Simulation summary

monoclinic Bi4O3(BO3)2 (#14) was studied in HSE06 hybrid DFT, where its unit-cell edge length a equals 11.167 Å, its length of lattice vector b equals 6.672 Å, its unit cell dimension c equals 11.110 Å and its unit-cell angle β equals 90.67 deg. Experimentally, ZnF2 (P42/mnm) has a highest zone-centre phonon of 522 cm⁻¹ (rutile, B2g Raman). rutile ZnF2 (P42/mnm) was studied in PBEsol, harmonic, on the crystal relaxed again in that (remark: without LO-TO splitting), where its highest-frequency Γ mode without LO–TO splitting equals 504 cm-1. In experiments on TiPd (Pmma), a = 4.56 Å (powder, X-ray diffraction, on the paper's own axes). orthorhombic TiPd martensite was studied in RPBE, where its unit-cell edge length a equals 4.630 Å, its length of lattice vector b equals 2.825 Å and its unit cell dimension c equals 4.938 Å. When CuAl2O4 (Fd-3m) is measured, the formation enthalpy is -1824 kJ/mol, or -2.701 eV/atom (powder, DSC of the reaction with CO). Within r2SCANh, CuAl2O4 (Fd-3m) is found to have a ΔH_f of -2.57 eV per atom. wolframite-type MgWO4 (P2/c) was studied in MS2, where its shear modulus (isotropic average) equals 67.9 GPa, its isotropic Young's modulus equals 177 GPa, its polycrystalline Poisson's ratio ν equals 0.303, its elastic tensor component C11 equals 228 GPa, its elastic tensor component C12 equals 103 GPa and its elastic tensor component C13 equals 104 GPa. In the lab, CdGa2S4 (I-4) shows a band gap of 3.44 eV. defect chalcopyrite CdGa2S4 (I-4) (on the r2SCAN structure) was studied in G0W0@r2SCAN, where its calculated VBM–CBM gap equals 3.71 eV. Experiment gives NiWO4 (P2/c) a = 4.599, b = 5.661, c = 4.907 Å (powder, on the paper's own axes). NiWO4 (P2/c) was studied in RPBE, where its unit-cell edge length a equals 4.679 Å, its length of lattice vector b equals 5.784 Å, its unit cell dimension c equals 4.989 Å and its unit-cell angle β equals 90.20 deg. Experimentally, TmZn (Pm-3m) has a = 3.516 Å (CsCl type, 298 K). B2 TmZn was studied in BEEF-vdW, where its unit-cell edge length a equals 3.529 Å.